Computed values

When hafnium diselenide (P3̄m1) is calculated with HSE06+D3, the magnetic moment per atom is 0.00 μ_B/atom.
We ran r2SCAN+U on TiMgSm₂O₆ (P2₁/c) and found that its formation energy is -3.61 eV/atom.
We ran HSEsol on Cu₂AgSbTe₄ (I4̄2m) and found that its atomic volume is 28.6 Å³ per atom.
When HgAg₂GeSeS₃ (Cm) is calculated with G₀W₀@r2SCAN, the hole Fermi-surface complexity factor from one-shot GW is 2.4, the minimum directional hole effective mass (G₀W₀) is 0.39 m0, the G₀W₀ quasiparticle hole mass in the direction of largest mass is 5.18 m0, the assured p-type complexity factor calculated with G0W0 is 2.0 and the assured DOS mass m_d* for holes from G₀W₀ is 1.17 m0.
We ran r2SCAN+rVV10 on PtBiTe (P2₁3) and found that its atomic volume is 25.0 Å³ per atom.
When Ni₂Li₂Si (R3̄m) is calculated with PBEsol, the magnetic moment per atom is 0.00 μ_B/atom.
We ran r2SCAN on AlCuGeTe₄ (I4̄) and found that its magnetic moment per atom is 0.00 μ_B/atom.
When chalcopyrite AgGaS2 (I-42d) (temperature: 300) is calculated with r2SCAN+rVV10, the κ_L,c(300 K) from DFT (r2SCAN) + phonon BTE is 0.86 W/(m·K). Experiment gives it a thermal conductivity of 1.4 W/(m K) (along c, 300 K).